DFT results

The (110) surface plane of BiCa2PSr (P4/mmm) (12.3 Å film) was studied in MACE-MPA-0 (machine-learned potential), where its surface energy per unit area equals 0.42 J m-2.
Within LDA, the (100) surface of Ga3PSb2 (Imm2) (6.2 Å film) is found to have an ionization potential (IP) of 4.98 eV.
A neutral H interstitial defect in BiCaFZn (P4/nmm) (32-atom cell, from the pure elements) was studied in r2SCAN, where its ΔEf equals 0.76 eV.
Si2Ta (I4/mmm) was studied in PBEsol, where its mean atomic volume equals 14.5 Å³ per atom. In experiments on Si2Ta (P6422), the volume is 14.47 Å³/atom (diffraction).
Within PBEsol, the (100) surface plane of AuPb2Sn2 (Aea2) (6.9 Å film) is found to have a surface energy per unit area of 0.65 J m-2.
The (0001) surface plane of As3NSi3 (P6_3/m) (3.8 Å film) was studied in HSE06@PBE, where its calculated minimum direct band gap equals 2.935 eV.
The (100) surface plane of O4TaTi (I-4m2) (3.9 Å film) was studied in MACE-MPA-0 (machine-learned potential), where its surface energy per unit area equals 0.74 J m-2.
Within PBEsol, AsGaInP (Pmm2) is found to have a bulk modulus B0 of 68 GPa.
Within GFN1-xTB (tight binding), an ultrathin sheet of MoSe2 (under +0.5% of biaxial strain in its plane) is found to have a calculated largest gap near EF of 1.593 eV and a calculated energy gap between occupied and unoccupied states of 1.593 eV.
The (11-20) surface plane of ordered AlAs0.5Sb0.5 (R3m) (12.7 Å film) was studied in PBE, where its ⟨dNN⟩ equals 2.526 angstrom, its film thickness measured between the outermost atomic centers equals 11.52 angstrom and its shortest interatomic distance equals 2.451 angstrom.
The (001) surface plane of B12Zr (Fm-3m) (3.7 Å film) was studied in PBEsol, where its E_vac − EF equals 5.98 eV.
The (010) surface plane of ordered Sn0.5Ge0.5S (Cm) (3.9 Å film) was studied in LDA, where its CBM depth below vacuum equals 3.95 eV.
Within r²SCAN+rVV10, a neutral W-on-Te antisite in a sheet of WSeTe (under +1.2% of biaxial strain in its plane, 36-atom cell) (remark: doubtful) is found to have an E_vac − EF of 4.58 eV.
Within LDA, an ultrathin sheet of HfNbSe4 (P2/m) (2 layers) is found to have an E_vac − EF of 5.19 eV.
The (100) surface of PtNiSi2 (Pmn21) (7.0 Å film) was studied in PBEsol, where its electronic DOS in a window of about ±0.2 eV centered on the Fermi energy equals 0.409 states/eV per atom.
Within PBEsol, CdF6Sn (R-3) is found to have a calculated largest gap near EF of 3.725 eV and a calculated energy gap between occupied and unoccupied states of 3.725 eV.
Within PBEsol, a neutral O vacancy in beta-MnO2 (24-atom cell) is found to have an average outward displacement of the defect's nearest neighbors of 0.082 angstrom and a largest atomic shift in the host crystal of 0.148 angstrom.
Cd5S4Se2Te2Zn3 (Cm) was studied in Stillinger-Weber (force field), where its mean atomic volume equals 25.7 Å³ per atom.
Within PBE, the (100) surface plane of tetragonal O2Zr (9.0 Å film) (remark: doubtful: it includes the strain energy of another functional's geometry) is found to have a surface energy per unit area of 1.31 J m-2. Measurements on O2Zr (tetragonal, P42/nmc) find a mean surface energy of 0.9 J/m² (powder, nanostructure, surface enthalpy, nanocrystalline, area from XRD crystallite size, oxide melt solution calorimetry).
GaAl4P3As2 (Cm) was studied in PBE, where its a-axis length equals 6.854 angstrom, its unit-cell parameter b equals 19.78 angstrom and its c-axis lattice parameter equals 3.958 angstrom.
Within r2SCAN, the (010) surface plane of AlGa2Li3S3Se3 (Cm) (11.0 Å film) is found to have a CBM depth below vacuum of 3.48 eV.
A (0001)-oriented slab of Rh (about 11 Å thick) was studied in PBEsol, where its a-axis length equals 2.696 angstrom, its ⟨dNN⟩ equals 2.640 angstrom and its thickness between the outermost atoms equals 8.561 angstrom.
HfTi3N4 (C2/m) was studied in PBE, where its mean atomic volume equals 10.2 Å³ per atom.
Within PBEsol, Cu2GaO4Sc (P-3m1) is found to have an elastic stiffness coefficient c33 of 440.7 GPa, an elastic stiffness coefficient c44 of 22.88 GPa and a Voigt-Reuss-Hill Poisson ratio ν_VRH of 0.353.
Within PBE, In2N3Y (P-3m1) is found to have an a-axis length of 3.409 angstrom, a c-axis lattice parameter of 8.117 angstrom, a theoretical density of 7.331 g/cm³, a ⟨dNN⟩ of 2.387 angstrom and a shortest interatomic distance of 2.385 angstrom.
Zr substituting for Ti (site 2 of 2) in Ti2NbVO8 (P1) (1 in 6) was studied in LDA, where its a-axis length equals 3.770 angstrom, its unit-cell parameter b equals 6.455 angstrom, its c-axis lattice parameter equals 6.513 angstrom, its average of the 6 shortest interatomic distances from the doping site equals 2.079 angstrom and its ΔV/V (per-atom volumes) equals 2.124 %.
The (001) surface plane of wolframite-type O4ScTa (10.3 Å film) was studied in RPBE, where its CBM depth below vacuum equals 3.11 eV.
HfS2Te2W (P-6m2) was studied in PBE, where its electronic DOS in a window of about ±0.4 eV centered on the Fermi energy equals 0.411 states/eV per atom.
Within LDA, a neutral Se vacancy (site 2 of 3) in As2Se3 (C2/m) (30-atom cell, As-rich) (remark: doubtful: it includes the strain energy of another functional's geometry) is found to have a ΔEf of 1.21 eV.
A Cu-for-Ni substitution in AlCo2Ni (I4/mmm) (1 in 8) was studied in PBEsol, where its electronic DOS in a window of about ±0.4 eV centered on the Fermi energy equals 1.209 states/eV per atom, its spin polarization around the Fermi energy equals -54.96 % and its largest local spin magnetic moment μ_spin equals 1.100 μ_B.
ordered K0.5Na1.5Se (P-4m2) was studied in LDA, where its bulk modulus B0 equals 26 GPa.
Within PBE, the (010) surface plane of GeN4Si2 (P2_1/m) (4.4 Å film) is found to have a calculated E_gap of 0.66 eV.